[r2SCAN+rVV10] triclinic CuLaSiTe4 (P-1): volume = 30.4 Å³/atom
[r2SCAN+rVV10] rhombohedral NiTe3 (R-3): volume = 24.5 Å³/atom
[r2SCAN+rVV10] tetragonal PdCr4 (I4/m): volume = 13.8 Å³/atom
[r2SCAN+U+rVV10] tetragonal scheelite BVO: volume = 12.6 Å³/atom; vs experimental value: BiVO4 (Pbcn): volume 13.44 Å³/atom (diffraction)
[r²SCAN] tetragonal Cr8Th3LaSi8 (P4/mmm): volume = 18.1 Å³/atom
[r²SCAN] trigonal AlSiP (P3m1): volume = 20.5 Å³/atom
[r2SCAN+rVV10] Fe2Ni2PdAs4 (Cm): volume = 15.0 Å³/atom
[r²SCAN] Tl2MoSe4 (P31m): volume = 30.1 Å³/atom
[r²SCAN] trigonal Sn6Rh2Ge (P-3m1): volume = 24.5 Å³/atom
[r2SCAN+rVV10] rhombohedral MgSb4Te4 (R-3m): volume = 31.9 Å³/atom
[r²SCAN] triclinic Sr6O14 (P-1): volume = 14.9 Å³/atom
[r²SCAN] monoclinic MoZn2O5 (P21/m): volume = 13.6 Å³/atom
[r2SCAN+rVV10] FeHfZrS5 (Pc): volume = 21.6 Å³/atom
[r²SCAN] BaZn2AsP (Pnma): volume = 22.1 Å³/atom
[r²SCAN] Ni2Rh2Zn (I4/mmm): volume = 12.5 Å³/atom
[r2SCAN+rVV10] rhombohedral Cr2Se3 (dichromium triselenide) (R-3c): volume = 19.8 Å³/atom; vs experimental value: Cr2Se3 (R-3): volume 19.49 Å³/atom (diffraction)